r2SCAN meta-GGA gives LiY2C3O9F [P-6m2] a formation energy of -2.55 eV atom⁻¹.
DFT (PBEsol) gives AsCa4ClS2 [I4/mmm] a B0 of 51 GPa.
DFT (PBEsol) predicts that CdMg3Te4 [P-43m] (-1.5% uniaxial strain along [111]) has a calculated VBM–CBM gap of 1.74 eV. As measured, CdMg3Te4 (alloy, F-43m) has a band gap of 2.8 eV (film).
r2SCAN meta-GGA gives MgGeN2 (magnesium germanium nitride) [I-42d] a B0 of 164 GPa.
HSE12s gives S3TeV2 [P3m1] a maximum spin magnetic moment on a single atom of 1.761 Bohr magnetons.
r2SCAN-L predicts that RbRhSe2 [R-3m] has a calculated minimum direct band gap of 1.095 eV.
rSCAN predicts that MgRh3Zr2 [P4/mmm] has an electronic density of states near the Fermi level (within about 0.2 eV) of 0.550 states/eV per atom.
HSE06 hybrid DFT gives hexagonal Al4C4Si (+0.75% uniaxial strain along [11-20]) a calculated minimum direct band gap of 2.696 eV. In experiments on unstrained Al4C4Si (hexagonal wurtzite-type Al4C4Si, P63mc), the smallest direct gap is 3.2 eV (phase modulated spectroscopic ellipsometry).
WC predicts that AlB2-type zirconium diboride (+3% shear strain between [0001] and [1-100]) has an electronic density of states near the Fermi level (within about 0.2 eV) of 0.109 states/eV per atom.
DFT-LDA predicts that Cd2HgSSe2 [P3m1] has a cell volume per atom of 26.5 Å3/atom.
HSE06+D3 gives ClLiO2 [Cmcm] (at 3 GPa) a calculated VBM–CBM gap of 4.45 eV.
HSE12s predicts that Cu10InSn [C2/m] has an electronic density of states near the Fermi level (within about 0.4 eV) of 0.210 states/eV per atom.
DFT (PBEsol) gives PtTi8Zn3 [C2/m] a longitudinal wave velocity of the polycrystalline aggregate of 5.488 km/s, an aggregate shear-wave velocity VS of 2.774 km/s and a θD from elastic constants of 370.2 K.
vdW-DF3-opt1 gives In2PdZr [P4/mmm] a cell volume per atom of 19.3 Å3/atom.
PET-OMat-S (machine-learned potential) gives GaAl2Sb3 [I-4m2] (at 1 GPa) a cell volume per atom of 29.6 Å3/atom.
HSEsol predicts that BaCaMgTe3 [Cmcm] (-1.5% biaxial strain in the (100) plane) has a calculated VBM–CBM gap of 2.09 eV.